PET-MAD-S 1.6 (machine-learned potential) gives Al4Sb2AsP (P-42m) a heat of formation of -0.41 eV atom⁻¹.

DFT-PBEsol predicts that B2 TiCu (Pm-3m) (atoms initially in the CsCl-type arrangement) (remark: doubtful: it includes the strain energy of another functional's geometry) has a heat of formation of -0.03 eV atom⁻¹. Measurements on TiCu (P4/nmm) find a formation enthalpy of -22.25 kJ/mol (calorimetry).

DFT (LDA) predicts that a freestanding sheet of GeScSbTe$_4$ (remark: doubtful: it includes the strain energy of another functional's geometry) has a heat of formation of -0.44 eV atom⁻¹.

DFT (LDA) predicts that Nb$_3$CS$_2$ (P-3m1) (remark: doubtful: it includes the strain energy of another functional's geometry) has a heat of formation of -0.89 eV atom⁻¹.

PBE+U predicts that SrMn2O5 (C2) has a heat of formation of -2.19 eV atom⁻¹.

PET-OMat-S (machine-learned potential) gives Nb$_4$VN$_5$ (I4/mmm) a heat of formation of -0.95 eV atom⁻¹.

LDA+SOC gives HgSnBi$_2$ (R3m) (remark: doubtful: it includes the strain energy of another functional's geometry) a heat of formation of 0.12 eV atom⁻¹.

r2SCAN+D3(BJ)-ATM gives ordered WSe$_{1.25}$Te$_{0.75}$ (Pm) a heat of formation of -0.40 eV atom⁻¹.

DFT (LDA) gives Sn3Si3P8 (P-6) (remark: doubtful: it includes the strain energy of another functional's geometry) a heat of formation of 0.20 eV atom⁻¹.

PW91 gives Mn$_2$CoNiSb$_2$ (R3m) (remark: doubtful: it includes the strain energy of another functional's geometry) a heat of formation of -0.05 eV atom⁻¹.

MACE-MPA-0 (machine-learned potential) predicts that AuO$_2$ (Cmcm) (remark: doubtful: it includes the strain energy of another functional's geometry) has a heat of formation of 0.14 eV atom⁻¹.

PET-OMAD-S (machine-learned potential) predicts that GaB$_3$P$_4$ (P-43m) has a heat of formation of -0.24 eV atom⁻¹.